## NbSi₄Ti (space group Pmma), (100) surface, thickness t = 5.4 Å
GGA-PBEsol results
work function φ: 4.59 eV

## PbCdSe2 (space group Pmn21), (100) surface, 4.0 Å film
GGA-PBEsol results
computed min. direct gap: 1.022 eV

## rutile O₂Ti (space group P4₂/mnm), (110) surface, thickness t = 16.2 Å
PBE0+D3(BJ)-ATM results
ionization potential (IP): 8.76 eV
expt.: ionisation energy 8.2 eV ((110) face)

## MnHgSSe (space group P3m1), (11-20) surface, 8.3 Å film
GGA-PBEsol results
E_surf: 0.30 J/m2